SrBa2PbTeSe3 (Pm)
functional: DFT-LDA
calculated band gap: 1.79 eV

Cs2CaCd2S4 (C2/m), -2.4% uniaxial strain along [100]
functional: hybrid DFT (HSE06)
calculated smallest direct gap: 2.988 eV

monoclinic Ba$_{2}$Sn$_{3}$O$_{8}$ (C2/m, No. 12), -0.75% (001) biaxial strain
functional: hybrid DFT (HSE06)
longest distance from Sn to its first shell of neighbours: 2.189 Å
strain normal to the (001) plane: 0.757 %

cubic HfAuCuAl (F$\bar{4}$3m, No. 216)
functional: MS0
density of states within about 0.2 eV of the Fermi level: 0.304 states/eV per atom
mean Fermi velocity: 7.496 10⁵ m/s

trigonal B$_{3}$PAsSb (P3m1, No. 156)
functional: DFT (r2SCAN)
lattice constant a: 3.442 Å
lattice constant c: 8.459 Å
density: 4.976 g/cm³
mean distance to the nearest neighbour: 2.048 Å
shortest distance from Sb to its first shell of neighbours: 2.171 Å
longest distance from Sb to its first shell of neighbours: 2.282 Å

orthorhombic Al$_{3}$BP$_{3}$As (Pmm2, No. 25)
functional: DD-RSH-CAM
calculated smallest direct gap: 1.589 eV

cubic Mg$_{2}$RuH$_{6}$ (Fm$\bar{3}$m, No. 225)
functional: WC
calculated band gap: 2.99 eV

trigonal ordered Cd$_{0.25}$Zn$_{0.75}$Se$_{0.75}$Te$_{0.25}$ (P3m1, No. 156), under uniaxial strain of +0.75% in the [11$\bar{2}$0] direction
functional: DFT (r2SCAN)
calculated smallest direct gap: 0.280 eV

Cu2ZnGa2Se5 (Cm)
functional: r²SCANh
calculated band gap: 0.90 eV

orthorhombic SnS (Pnma, No. 62)
functional: PET-OMAD-S (machine-learned potential)
remark: doubtful: it relaxed to a cell whose proportions differ from the given one's by over 8%
volume: 23.2 Å³/atom
expt.: volume 24.54 Å³/atom (diffraction)

Ti2WNbRu4 (P4/mmm)
functional: hybrid DFT (HSE06)
volume: 14.7 Å³/atom

BaPO3 (Fm-3m)
functional: DFT (PBEsol)
lowest optical phonon at the zone centre (negative if imaginary): -444.6 cm⁻¹

tetragonal MgTaN$_{2}$ (P4/mmm, No. 123)
functional: DFT (r2SCAN)
resistivity times mean free path, ρλ (in the basal plane): 10.77 10⁻¹⁶ Ω m²
resistivity times mean free path, ρλ (along c): 11.70 10⁻¹⁶ Ω m²

triclinic Ag$_{2}$InScSe$_{3}$S (P1, No. 1)
functional: PET-MAD-S 1.6 (machine-learned potential)
bulk modulus: 47 GPa

Mg4ZnSe5 (R3m), at 6 GPa
functional: PET-MAD-S 1.6 (machine-learned potential)
volume: 23.2 Å³/atom

monoclinic Mg$_{2}$Cd$_{4}$S$_{3}$Se$_{3}$ (P2/m, No. 10)
functional: DFT (r2SCAN)
volume: 20.9 Å³/atom

tetragonal SrRhSi (P4/nmm, No. 129)
functional: SevenNet-0 (machine-learned potential)
remark: doubtful: it relaxed to a cell whose proportions differ from the given one's by over 8%
bulk modulus: 40 GPa

tetragonal Ba$_{2}$Zn$_{2}$BiSbF$_{2}$ (P4mm, No. 99)
functional: PET-MAD-S 1.6 (machine-learned potential)
remark: doubtful: the cell is unstable against strain in DFT
bulk modulus: 39 GPa

Fr2Tl2I3Br (Pm), -2% uniaxial strain along [001]
functional: hybrid DFT (HSE06)
longest distance from Tl to its first shell of neighbours: 3.679 Å

monoclinic Mg$_{2}$HgN$_{2}$ (C2/m, No. 12)
functional: hybrid DFT (HSE06)
calculated smallest direct gap: 2.573 eV
shear modulus (Hill average): 36.71 GPa
Young's modulus (Hill average): 96.17 GPa
Poisson's ratio (Hill average): 0.310
longitudinal speed of sound in a polycrystal: 4.643 km/s
transverse speed of sound in a polycrystal: 2.436 km/s

monoclinic ordered SnS$_{0.5}$Te$_{0.5}$Se (Cm, No. 8)
functional: HSE06+D3(BJ)
lowest optical phonon at the zone centre (negative if imaginary): 44.86 cm⁻¹

monoclinic Ba$_{4}$Tl$_{3}$InP$_{4}$ (Cm, No. 8)
functional: PET-OMat-S (machine-learned potential)
bulk modulus: 31 GPa

trigonal Hf$_{2}$CN$_{4}$ (P$\bar{3}$m1, No. 164)
functional: MGGAC
calculated smallest direct gap: 3.287 eV

Mg2Zn2S3Te (R3m)
functional: DFT (PBEsol)
volume: 23.0 Å³/atom